Simulation summary

| compound | space group | method | magnetic moment [μB per atom] | measured |
|---|---|---|---|---|
| Y2CoC | Immm | r²SCAN+rVV10 | 0.00 | - |
| MnAuSe4 | P2/m | DFT (r2SCAN) | 0.67 | - |
| K2CuCrSe4 | Fddd | r²SCAN+rVV10 | 0.12 | - |
| FeB12H12 | P-1 | r²SCAN+rVV10 | 0.00 | - |
| EuAl | Pmmn | DFT (r2SCAN) | 3.66 | - |
| Ti5Sb3Se | P6_3/mcm | DFT (r2SCAN) | 0.04 | - |
| Ba5Mo2O10 | Cc | r²SCAN+U | 0.00 | - |
| HfTaRu2 | Fm-3m | DFT (r2SCAN) | 0.08 | - |
| HfNb3Mn8 | Cm | DFT (r2SCAN) | 0.00 | - |
| FePd5Cu6 | Immm | DFT (r2SCAN) | 0.35 | - |
| Ce3Hf2ZrP6 | C2/m | DFT (r2SCAN) | 0.22 | - |
| Fe2Ni3 | Fdd2 | DFT (r2SCAN) | 1.64 | Fe0.4Ni0.6 (alloy, Fm-3m): saturation moment per atom 1.5 μB (magnetisation) |
| Li2Hg2IrO6 | C2/m | DFT (r2SCAN) | 0.09 | - |
| Ti3Ge2 | P4/mbm | DFT (r2SCAN) | 0.00 | - |
| Cu2Mn3Cr(PO4)6 | P1 | r²SCAN+U | 0.03 | - |
| Ba2CaAlGe2 | Ibam | DFT (r2SCAN) | 0.14 | - |
| BaCd2CoF8 | P2/m | r²SCAN+U | 0.25 | - |
| Gd5Ga3 | P4/ncc | DFT (r2SCAN) | 0.00 | - |
| YCoSi | Pnma | DFT (r2SCAN) | 0.00 | - |
| CuCo4FeSe8 | F-43m | DFT (r2SCAN) | 0.00 | - |
| Ni(NH3)4(NO2)2 | C2/m | r²SCAN+U+rVV10 | 0.09 | - |
| Li2CuZnF8 | Cmmm | DFT (r2SCAN) | 0.19 | - |
| K2PuO2F4 | C2/m | DFT (r2SCAN) | 0.22 | - |
| VPd6Ag3 | P2_1/m | DFT (r2SCAN) | 0.00 | - |